Calculated properties

[Buckingham (force field)] titania (space group Fd-3m), at p = 4.5 GPa: atomic volume = 24.3 Å³/atom [experiment: TiO2 (P42/mnm) at ambient pressure: volume = 10.41 Å³/atom (diffraction)]
[PET-OMAD-S (machine-learned potential)] Al8C3Sn3 (space group C2/m), at p = 7.5 GPa: atomic volume = 16.0 Å³/atom
[DFT-PBE] Au2InSb2Sn (space group R3m), +0.75% uniaxial strain parallel to [0001]: atomic volume = 26.3 Å³/atom
[r²SCAN+D3(BJ)-ATM] TaMoS4 (space group P-6m2), +1% biaxial strain in the (0001) plane: atomic volume = 19.2 Å³/atom
[SevenNet-0 (machine-learned potential)] TaRhCu2 (space group P4/mmm): atomic volume = 14.0 Å³/atom
[PET-MAD-S 1.6 (machine-learned potential)] NaSb (space group P4/mmm): atomic volume = 25.7 Å³/atom [experiment: NaSb (P21/c): volume = 29.80 Å³/atom (diffraction)]
[SevenNet-l3i5 (machine-learned potential)] AlLa2O6Sc (space group P4/mmm), at p = 10 GPa: atomic volume = 11.6 Å³/atom
[Tersoff (force field)] 3C-silicon carbide (space group F-43m): atomic volume = 10.1 Å³/atom [experiment: volume = 10.35 Å³/atom (diffraction)]
[DFT-PBE] C3GeSi4 (space group P-43m), -1% uniaxial strain parallel to [111]: atomic volume = 12.8 Å³/atom
[optB86b-vdW] Cd2OS (space group P3m1), +3.6% biaxial strain parallel to (0001): atomic volume = 21.4 Å³/atom
[AM05] MgZnHgTe3 (space group Imm2): atomic volume = 32.3 Å³/atom
[PET-OMat-S (machine-learned potential)] Au3Cu4PdSn4 (space group Amm2), -1.5% uniaxial strain parallel to [100]: atomic volume = 18.2 Å³/atom
[PBE+D3(BJ)] 2H-WSe2 (space group P63/mmc): atomic volume = 19.9 Å³/atom [experiment: volume = 20.26 Å³/atom (diffraction)]
[DFT-PBE] AlFeLa2O6 (space group P4/mmm): atomic volume = 11.5 Å³/atom
[MACE-MPA-0 (machine-learned potential)] Si2TiV (space group Immm), +1% uniaxial strain parallel to [001]: atomic volume = 13.7 Å³/atom
[DFT-PBE] rutile magnesium fluoride, -1% biaxial strain parallel to (001): atomic volume = 11.1 Å³/atom [experiment: unstrained MgF2 (P42/mnm): volume = 10.73 Å³/atom (diffraction)]